Simulation summary

At the MACE-MPA-0 (machine-learned potential) level, Cs2NaTaS4 (space group Fddd) shows a volume of 37 Å³/atom.

Experiment gives NiAl (Pm-3m) a volume of 11.96 Å³/atom (diffraction). At the EAM (force field) level, nickel monoaluminide (NiAl) (space group R-3m) shows a volume of 12 Å³/atom.

Experimentally, As2S3 (P-1) has a volume of 24.42 Å³/atom (diffraction). At the PET-OMAD-S+D3(BJ) (machine-learned potential) level, arsenious sulfide (As2S3) (space group P-1) shows a volume of 21 Å³/atom.

According to TPSS, NbVC (space group P3m1) has a volume of 13 Å³/atom.